- Lu2O5PtSr in P4/mbm, #127: r2SCAN+rVV10 volume 13 Å³/atom
- Ag5RbSe3 in P4/nbm, #125: r2SCAN+rVV10 volume 22 Å³/atom [experimental value: volume 22.83 Å³/atom (diffraction)]